{"compound": "Cs2ZrCl6", "space_group": "Fm-3m", "method": "DFT-PBE", "ρ_calc [g/cm³]": 3.02, "E_compound − E_competing phases [meV per atom]": -132, "cohesion energy [eV atom⁻¹]": 3.86, "measured": "density 3.33 g/cm³ (cubic)"}
{"compound": "lithium orthotitanate", "space_group": "Cmcm", "method": "DFT (r2SCAN)", "magnetic moment per atom [μB/atom]": 0.0}
{"compound": "LaVGe", "space_group": "P4/nmm", "method": "DFT (r2SCAN)", "maximum local magnetic moment [μ_B]": 2.55, "magnetisation μ_0M [T]": 0.00, "magnitude of the spin polarization at the Fermi level [%]": 0.0, "energy gain of the FM state over the most stable alternative spin configuration [meV per magnetic atom]": -29.1}
{"compound": "spinel MgRh2O4", "space_group": "Fd-3m", "method": "DFT (r2SCAN)", "ρ_calc [g/cm³]": 6.26, "E_compound − E_competing phases [meV per atom]": -8, "cohesion energy [eV atom⁻¹]": 4.92}
{"compound": "TaVMn", "space_group": "Imma", "method": "DFT (r2SCAN)", "ρ_calc [g/cm³]": 11.16, "cohesion energy [eV atom⁻¹]": 5.46, "DOS at the Fermi level [per eV per atom]": 0.514}
{"compound": "LuMnFeO₄", "space_group": "P2/m", "method": "DFT (r2SCAN)", "E_f [eV atom⁻¹]": -2.5}
{"compound": "LiAgF₄", "space_group": "C2/m", "method": "a learned potential, on a structure that the potential relaxed and DFT didn't", "MLIP-relaxed volume (no DFT relaxation) [Å^3/atom]": 11.98, "ΔE_f with both energy and relaxation from an ML potential instead of DFT [eV atom⁻¹]": -1.724, "MLIP energy above competing phases (MLIP-relaxed structure, no DFT relaxation) [meV per atom]": 9}
{"compound": "Cr(SO4)Cl", "space_group": "C2/c", "method": "r2SCAN+U", "ρ_calc [g/cm³]": 3.20}
{"compound": "Hf₂PS₂", "space_group": "R3̄m", "method": "r2SCAN+rVV10", "magnetic moment per atom [μB/atom]": 0.0}
{"compound": "lead fluoride", "space_group": "P4/nmm", "method": "r2SCAN+rVV10", "V/N [Å^3/atom]": 15, "measured": "PbF2 (Fm-3m): volume 17.46 Å³/atom (diffraction)"}
{"compound": "LaIrSi", "space_group": "P213", "method": "DFT (r2SCAN)", "ρ_calc [g/cm³]": 9.05, "E_compound − E_competing phases [meV per atom]": -73, "cohesion energy [eV atom⁻¹]": 6.34, "DOS at the Fermi level [per eV per atom]": 0.31}
{"compound": "potassium nickel trichloride", "space_group": "Pm3̄m", "method": "r2SCAN+U+rVV10", "E_f [eV atom⁻¹]": -1.5}
{"compound": "Co2As2O7", "space_group": "P-31m", "method": "PET-OMat, harmonic, on a structure that the potential relaxed and DFT didn't", "lowest Γ-point optical phonon frequency from a machine-learned potential (negative if imaginary) [cm^-1]": -72, "ML-potential frequency of the top Gamma-point phonon excluding the LO shift [cm^-1]": 925, "lowest phonon frequency at cell-doubling wavevectors from a machine-learning potential (negative if imaginary) [cm^-1]": -93, "largest imaginary phonon frequency from a machine-learning potential (given as negative, 0 if none) [cm^-1]": -93, "maximum phonon frequency (machine-learning potential) [cm^-1]": 998}
{"compound": "Pb₂Mn₂CrO₉", "space_group": "P1̄", "method": "r2SCAN+U", "remark": "the magnetic order is undecided", "magnetic moment per atom [μB/atom]": 0.4}
{"compound": "EuIr2P", "space_group": "R-3m", "method": "DFT (r2SCAN)", "ρ_calc [g/cm³]": 13.81, "E_compound − E_competing phases [meV per atom]": 113, "cohesion energy [eV atom⁻¹]": 5.75, "DOS at the Fermi level [per eV per atom]": 0.83}
{"compound": "La₂MgCoO₆", "space_group": "R3̄", "method": "r2SCAN+U", "E_f [eV atom⁻¹]": -2.9}
{"compound": "CHNCl₄", "space_group": "P1̄", "method": "r2SCAN+D4", "E_f [eV atom⁻¹]": -0.2}
{"compound": "Hg₃WO₆", "space_group": "P4₂/mnm", "system": "no spin", "method": "DFT (r2SCAN)", "V/N [Å^3/atom]": 14}
{"compound": "Cs₂PdBr₂Cl₃", "space_group": "I4/mmm", "method": "HSEsol", "V/N [Å^3/atom]": 34}
{"compound": "Pd2Sn3Bi", "space_group": "R3m", "method": "DFT (r2SCAN)", "V/N [Å^3/atom]": 24}
{"compound": "K2ReBr2Cl4", "space_group": "I4/mmm", "method": "PBE with spin-orbit coupling in second variation", "orbital moment at the site with the largest magnetic moment (PBE) [μ_B]": -0.138}
{"compound": "Si₂O(SO₄)₃", "space_group": "P6₃22", "method": "DFT (r2SCAN)", "V/N [Å^3/atom]": 17}
{"compound": "TlBa₂NbO₆", "space_group": "Fm3̄m", "method": "hybrid DFT (HSE06)", "E_f [eV atom⁻¹]": -2.4}
{"compound": "SrCdBi2", "space_group": "I4/mmm", "method": "DFT (r2SCAN)", "elastic shear modulus [GPa]": 22, "E [GPa]": 55}